Computed values

| compound | space group | case | functional | remark | result | measured |
|---|---|---|---|---|---|---|
| Zr2Co12Si7 | P-6 | - | HSE06 | - | calculated energy of the lowest unoccupied state relative to the highest occupied state 0.000 eV | - |
| K$_{3}$NbO$_{2}$S$_{2}$ | Fmm2 | (110) facet, 6.9 Å thick film | HISS | - | calculated min. direct gap 4.378 eV | - |
| B2 MnPd | - | Re$_{Mn}$, on 1 of 16 sublattice sites | MGGAC | doubtful | total spin magnetic moment of the cell 1.157 μB | - |
| beta-aluminum titanate | - | Ni$_{Al}$, 25% Ni substitution | MS1 | - | total spin magnetic moment of the cell 1 μB; maximum local spin moment 0.881 μB | - |
| SrZnSb$_{2}$ | I4/mmm | - | PET-OMat-S (machine-learned potential) | - | cell volume per atom 28.4 Å³ per atom | SrZnSb2 (Pnma): volume = 28.08 Å³/atom (diffraction) |
| monoclinic Ba$_{2}$BiSbO$_{6}$ | - | Zn$_{Bi}$, on 1 of 4 sublattice sites | PBEsol | - | energy of substitution 0.50 eV | - |
| Na6CdGe2 | C2/m | - | PET-OMat-S (machine-learned potential) | - | G$_{Hill}$ 9.96 GPa; E$_{VRH}$ 25.08 GPa; ν$_{H}$ 0.259; polycrystalline longitudinal sound velocity 3.378 km/s; v$_{t}$ (polycrystal) 1.926 km/s; Θ$_{D}$ (elastic) 211.9 K | - |
| molybdenum diphosphide | Cmc2$_{1}$ | Au$_{Mo}$, on 1 of 12 sublattice sites | PET-MAD-S 1.6 (machine-learned potential) | - | energy of substitution 3.32 eV | - |
| potassium lanthanum sulfide | R$\bar{3}$m | - | optB88-vdW | doubtful: it includes the strain energy of another functional's geometry | ΔE$_{f}$ -2.16 eV per atom | - |
| Cu3AsSe4 | I-42m | W substituting for Cu (site 2 of 2), 1 in 12 | MACE-MPA-0 (machine-learned potential) | - | energy of substitution 0.70 eV | - |
| Cu2GeTe3 | Cm | V substituting for Ge, 1 in 5 | r²SCAN | doubtful: the average over energy may be far from the value at the Fermi level itself, and can even change the other way | density of states N(E) averaged over approximately E$_{F}$ ± 0.4 eV 0.249 states/eV per atom | - |
| RuPtZnAl | F$\bar{4}$3m | Zn$_{Ru}^{×}$, 32-atom cell, chemical potentials of the pure elements | SevenNet-0 (machine-learned potential) | - | E$_{form}$ 0.05 eV | - |
| Pt$_{4}$Ag | - | (101) film, ~10 Å thick ({531} of the parent cubic lattice), outermost Pt replaced by Pd | r²SCAN | - | calculated bandgap energy 0.00 eV | - |
| zinc-blende tin carbide | F$\bar{4}$3m | V$_{C}^{×}$, simulation box of 32 atoms | r²SCAN | doubtful: the moment doesn't fit the electron count, so bands are partly filled on this k-mesh | total spin magnetic moment of the cell 0.666 μB; maximum local spin moment 0.053 μB | - |
| Sr$_{4}$Ag | I4/m | (001) facet, 8.1 Å thick film | PBEsol | doubtful | density of states N(E) averaged over approximately E$_{F}$ ± 0.2 eV 1.090 states/eV per atom | - |
| La$_{3}$RhSe$_{2}$ | - | (001) film, thickness ≈ 9 Å, indices referred to the ordered cell, Te substituted for the outermost Se | PBEsol | - | average nearest-neighbor distance 2.875 Å; thickness between the outermost atoms 7.046 Å; nearest-neighbour separation between a substitutional atom and the host film 3.137 Å | - |
| Cu$_{4}$Al$_{3}$ | R$\bar{3}$ | V$_{Al}^{×}$, supercell of 28 atoms, under copper-rich conditions | r²SCAN | - | E$_{form}$ 0.25 eV | - |
| orthorhombic silver indium sulfide | - | (100) facet, 7.0 Å thick film | HSEsol | - | calculated bandgap energy 2.11 eV | bulk AgInS2 (Pna21): band gap = 1.98 eV (300 K, polarized electroreflectance) |
| YZnAsO | R$\bar{3}$m | (11$\bar{2}$0) facet, 3.9 Å thick film | PBEsol | - | surface energy 0.83 J m-2 | - |
| FeAl$_{2}$ | P4/mmm | Ru$_{Fe}$, on 1 of 8 sublattice sites | PBEsol | - | density of states N(E) averaged over approximately E$_{F}$ ± 0.4 eV 0.563 states/eV per atom; spin polarization P close to the Fermi level -32.46 %; total spin magnetic moment of the cell 5.724 μB; maximum local spin moment 1.249 μB | - |
| In3Ga4PAs6 | P1 | neutral Ga vacancy (site 4 of 4), 28-atom cell | r²SCAN | doubtful: the moment doesn't fit the electron count, so bands are partly filled on this k-mesh | total spin magnetic moment of the cell 0.556 μB; maximum local spin moment 0.104 μB | - |
| ScBiS$_{2}$ | - | (010) film, thickness ≈ 7 Å, indexed as {11-20} in the underlying hexagonal cell, Lu substituted for the outermost Sc | r²SCAN | - | CBM depth below vacuum 3.61 eV | - |
| TaW$_{2}$MoP$_{4}$ | P3m1 | Zr$_{W}$ (site 1 of 2), on 1 of 8 sublattice sites | r2SCAN+SOC | - | density of states N(E) averaged over approximately E$_{F}$ ± 0.4 eV 0.377 states/eV per atom | - |
| BaPbSr2Hf2S8 | Amm2 | - | r2SCAN+SOC | doubtful | average electron effective mass 0.27 mₑ | - |
| Cr$_{5}$MoGe$_{2}$ | P$\bar{4}$m2 | - | PBEsol | - | calculated bandgap energy 0.00 eV | - |
| PtAu$_{8}$ | I4/mmm | (001) facet, 4.1 Å thick film | EV93 | - | density of states N(E) averaged over approximately E$_{F}$ ± 0.2 eV 0.323 states/eV per atom | - |
| Cs3RbK2Sb2 | P3m1 | Ca substituting for K (site 1 of 2), 1 in 8 | HSE06 | doubtful: it includes the strain energy of another functional's geometry | energy of substitution -0.10 eV | - |
| Cs$_{2}$CaZn$_{2}$SeS$_{3}$ | Cm | - | vdW-DF-C09 | - | ΔE$_{f}$ -1.54 eV per atom | - |
| Cd$_{6}$Hg$_{2}$PS$_{7}$ | Amm2 | short dopant–dopant distance | PBEsol | - | maximum local spin moment 0.000 μB | - |
| MoVTe4 | P-3m1 | neutral Te vacancy (site 2 of 4), 36-atom cell | PBEsol+DMFT | - | largest paramagnetic-state d-shell local moment at long times 1.606 μB; maximum equal-time d-shell moment 2.416 μB | - |
| LaYO3 | Imma | - | DSH | - | calculated largest E$_{g}$ near the Fermi energy 6.195 eV; calculated energy of the lowest unoccupied state relative to the highest occupied state 6.195 eV | - |
| BaSrMgTaO$_{6}$ | F$\bar{4}$3m | Mg$_{Sr}^{×}$, simulation box of 40 atoms | TM | - | density of states N(E) averaged over approximately E$_{F}$ ± 0.4 eV 0.694 states/eV per atom | - |